Q: What does HSE give for AlSiCN [P3m1]?
A: The computed bandgap is 4.41 eV.

Task: estimate the HSE result for Zn₂GeS₄ [I4̄2m].
Answer: computed bandgap 3.62 eV

Task: estimate the HSE result for InO [I4/mmm].
Answer: computed bandgap 1.64 eV

Task: estimate the r²SCAN result for Co₂₁Ga₂B₆ [Fm3̄m].
Answer: computed bandgap 0.00 eV

Q: What does r²SCAN give for pyroxene-type BiGaO₃?
A: The computed bandgap is 2.40 eV.

Task: estimate the r²SCAN result for Sc₅Ti₃N₈ [R3̄m].
Answer: computed bandgap 0.00 eV

Q: What does HSE give for ordered In₀.₅Ga₀.₅N [I4̄2d]?
A: The computed bandgap is 1.50 eV.
Measurements on In0.5Ga0.5N (alloy, wurtzite, P63mc) find a band gap of 1.75 eV (film, 295 K, optical absorption).

Q: What does r²SCAN give for Ti3SiC2 [P63/mmc]?
A: The computed bandgap is 0.00 eV.
Measurements on it find a band gap of 0 eV (a metal, no gap).

Task: estimate the r²SCAN result for ZrCuSiP [P4/nmm].
Answer: computed bandgap 0.00 eV

Q: What does TASK give for tetragonal BaO₂ [I4/mmm]?
A: The computed bandgap is 3.89 eV.

Q: What does HSE give for La2ZrO5 [Pnma]?
A: The computed bandgap is 5.21 eV.

Q: What does HSE give for Zn₂SiO₄-IV?
A: The computed bandgap is 4.65 eV.
In experiments on Zn2SiO4 (willemite, R-3), the band gap is 5.4 eV.

Q: What does HSE give for CrO₃ [Ama2]?
A: The computed bandgap is 3.41 eV.
Experiment gives it an optical gap of 2.0 eV.

Q: What does HSE give for Ga₃O₃(PO₄) [R3m]?
A: The computed bandgap is 5.43 eV.

Q: What does r²SCAN give for MoCoP₂ [P6₃/mmc]?
A: The computed bandgap is 0.00 eV.

Task: estimate the r²SCAN result for Sr₂PdSn₆ [P3̄m1].
Answer: computed bandgap 0.00 eV

Task: estimate the DD-r2SCANH with spin-orbit coupling result for ZnAlSbTe [R3m].
Answer: computed bandgap 1.94 eV

Q: What does an optimally tuned hybrid with spin-orbit coupling give for MgGeP₂ [I4̄2d]?
A: The computed bandgap is 2.24 eV.
In experiments on MgGeP2 (sphalerite, F-43m), the band gap is 2.0 eV.

Task: estimate the GGA-PBEsol result for TiN.
Answer: computed bandgap 0.00 eV
Experiment gives it a band gap of 0 eV (rock-salt (B1), a metal, no gap).

Q: What does G0W0 with spin-orbit coupling give for MgBe₂Te₃ [Cc]?
A: The computed bandgap is 3.12 eV.

Task: estimate the r²SCAN result for α-quartz-type GaAsO₄ [P3₁21].
Answer: computed bandgap 4.13 eV

Task: estimate the r²SCAN result for Sc₆SiS₄ [Cmcm].
Answer: computed bandgap 0.00 eV

Task: estimate the G0W0 with spin-orbit coupling result for Rb₂Se₂O₇ [C2/c].
Answer: computed bandgap 7.11 eV

Q: What does r²SCAN give for Ti₃TaC₄ [Pm3̄m]?
A: The computed bandgap is 0.00 eV.